DFT results

- cubic LaAlO3 [Pm-3m], -3% uniaxial strain along [111]: PET-OMAD-S (machine-learned potential) (remark: without LO-TO splitting) top optical phonon 677 cm⁻¹
- ordered Al0.5Ga0.5As [P-4m2], +1.6% equibiaxial strain in (001): GGA-PBE energy relative to the unstrained cell 3.573 meV/atom, mean in-plane stress, positive in tension 1.616 GPa
- GeSi2N4 [Pm], -2% equibiaxial strain in (001): GGA-PBE longest distance from Ge to its first shell of neighbours 1.870 Å, strain normal to the (001) plane 1.486 %
- ordered GeS0.25Se0.25Te0.5 [Cm]: r2SCAN meta-GGA (remark: doubtful: it includes the strain energy of another functional's geometry) energy of formation -0.09 eV per atom
- TiMo7 [C2/m]: EAM (force field) volume 15.8 Å³ per atom
- calcium carbonate [Pnma], (001) in-plane biaxial strain of +1.6%, no out-of-plane cell relaxation: PET-OMat-S (machine-learned potential) energy relative to the unstrained cell 3.369 meV/atom, mean in-plane stress, positive in tension 2.523 GPa
- ordered CuCl0.5I0.5 [Pmc21]: SevenNet-l3i5 (machine-learned potential) shear modulus (Hill average) 12.45 GPa, Young's modulus (Hill average) 34.12 GPa
- wurtzite zinc sulfide: GGA-PBE bulk modulus 70 GPa [measured: bulk modulus = 76 GPa (single crystal)]